First-principles data

Compound; Symmetry; System; expt.; Functional; Calculated smallest direct gap [eV]
KBiS2; R-3m; (11-20) surface, 8.2 Å film; bulk KBiS2 (alloy, Fm-3m): band gap 1.23 eV (diffuse reflectance); PBE0@PBE; 3.452
epsilon-InSe; -; -; band gap 1.31 eV (4 K, near-band-edge photoluminescence peak); HSE06@PBE; 0.872
α-cristobalite SiO2(100); -; 5.1 Å thick film; bulk SiO2 (P42/mnm): optical gap 8.75 eV (single crystal, 290 K, optical absorption threshold); HSE06@PBE; 7.504
ordered Ge0.5Si0.5O2(010); Cmmm; 6.1 Å thick film; -; WC; 2.632
CaCd2As2(11-20); P-3m1; 8.7 Å thick film; -; DFT (PBE); 0.469
Ca2Cl3Br; P-6m2; (11-20) surface, 11.8 Å film; -; DFT (PBEsol); 4.167
vacancy-ordered double perovskite Cs2PtBr6; Fm-3m; (110) surface, 3.8 Å film; bulk Cs2PtBr6 (Fm-3m): optical gap 1.88 eV (powder); r2SCAN+D3(BJ)-ATM; 2.098
BiSb5Se3Te6; Cm; 2D form, N = 2 layers; -; HSE06@PBE; 0.783
NaI; Fm-3m; -; band gap 5.8 eV; DFT (PBE); 3.588
MgO; Fm-3m; (001) surface, 8.4 Å film; bulk MgO (cubic, Fm-3m): band gap 7.5 eV; HSE06@PBE; 5.159
ordered Cd0.5Zn0.5O(010); Pmc21; 18.2 Å thick film; -; DFT (PBE); 0.351
HfSiO4; I41/amd; -; -; HSE06@PBE; 7.827